DFT results

In experiments on SnSe (orthorhombic (GeS-type, Pnma)), the electron affinity is 4.03 eV ((100) face, photoemission plus optical absorption). According to r2SCAN meta-GGA, a sheet of alpha-SnSe (Pnma) (N = 3 layers) has a CBM depth below vacuum of 3.6 eV.
At the optB86b-vdW level, a neutral Al vacancy in InAlPAs (P3m1) (calculated in a cell of 36 atoms) shows a computed maximum bandgap in the neighbourhood of the Fermi energy of 0.643 eV and a computed energy gap between occupied and unoccupied states of 0.000 eV.